Simulation summary

rock-salt ZrS in Fm-3m / DFT (PBEsol) (remark: without LO-TO splitting) / highest phonon wavenumber at q = 0 (without LO–TO splitting) 262 cm⁻¹
TiO2 in P42/nmc, on the lattice of HfO2 / GW (G0W0@LDA) / calculated band gap Eg 3.0 eV [observed: unstrained TiO2 (anatase, I41/amd): band gap 3.2 eV (bulk value)]
ordered Sn0.5Si0.5C in P3m1 / GW (G0W0@PBE) / calculated lowest direct band-gap energy E_dir 3.115 eV
Hf1 O6 Pb2 Ti1 in Fm-3m, (001) plane strained biaxially by +0.75% / DFT (r2SCAN) / cell volume per atom 13 Å³ per atom
Hf1 Se2 Te2 Zr1 in Pm / r2SCAN+rVV10 / near-Fermi-level density of states (DOS, window half-width ≈ 0.2 eV) 0.158 states/eV per atom
Mn5FeSn2 in Amm2, at 5 GPa / DFT (PBEsol) / longest center-to-vertex distance in the Sn coordination polyhedron 2.688 Å / volumetric strain -2.639 %
TaTe2 in P63/mmc / PBE+D3(BJ) / near-Fermi-level density of states (DOS, window half-width ≈ 0.2 eV) 0.745 states/eV per atom
Ca1 Ge1 Mg1 in F-43m, (111) plane strained biaxially by -3% / WC / calculated band gap Eg 0.6 eV
Ga4 N3 P1 in P-6m2 / DFT-LDA / enthalpy of formation 0.1 eV atom⁻¹
GeBi2Te4, sheet, +1.6% uniaxial strain in its plane, at right angles to a shortest lattice vector / GLLB-SC / CBM effective mass 0.13 m_e
indium monosulfide, two-dimensional (2D) nanosheet, in the unit cell of InSe / HSE06@PBE / calculated lowest direct band-gap energy E_dir 2.087 eV
As1 Ga1 In1 Sb1 in P3m1 / DFT-LDA / lattice parameter a 4.246 Å / lattice parameter c 7.062 Å / density 5.741 g/cm³ / average nearest-neighbor distance 2.580 Å / shortest center-to-vertex distance in the In coordination polyhedron 2.602 Å / longest center-to-vertex distance in the In coordination polyhedron 2.703 Å
ordered Sn0.75Si0.25O2 in P2/m / LAK / CBM effective mass 0.27 m_e
Sn2WSiO8 in R3m, at 0.5 GPa / DFT (r2SCAN) / cell volume per atom 26 Å³ per atom
SnCu3O4 in P2/m, at 1.5 GPa / SCAN / net magnetic moment μ 0.1 μB per atom
antimony selenide in Pnma, +1.5% [010] uniaxial strain / MACE-MPA-0+D3(BJ) (machine-learned potential) / cell volume per atom 27 Å³ per atom [observed: unstrained Sb2Se3 (Pnma): volume 26.92 Å³/atom (diffraction)]